* ordered Sn0.5Ge0.5 in #216, at 6 GPa: PBE atomic volume 27.1 Å3/atom
* SrPbO3 in #74: PBE formation energy -1.72 eV per atom; vs experiment: SrPbO3 (Pnma): formation enthalpy -949.4 kJ/mol (powder, 298.15 K, isoperibol solution calorimetry in 6M HCl)
* wurtzite Si0.5Ge0.5 in #186, uniaxial [1-100] strain of +1%: GFN1-xTB (tight binding) E_strained − E_unstrained 0.771 meV per atom, σ (uniaxial, tension positive) 1.070 GPa
* TaNb4CrN6 in #156: LDA D(E) averaged from about 0.4 eV below to about 0.4 eV above EF 0.310 states/eV per atom
* NbSi6C7 in #160, lattice parameters set to GeSi6C7 values: PBE D(E) averaged from about 0.4 eV below to about 0.4 eV above EF 0.167 states/eV per atom
* Pb3HfTi2O9 in P4/mmm: PBEsol theoretical direct gap Eg,dir 1.581 eV
* Cr2HfCN2 in #139: MACE-MPA-0 (machine-learned potential) (remark: not the ground state) atomic volume 10.1 Å3/atom
* ZrWAg2S4 in P3m1: vdW-DF formation energy -0.80 eV per atom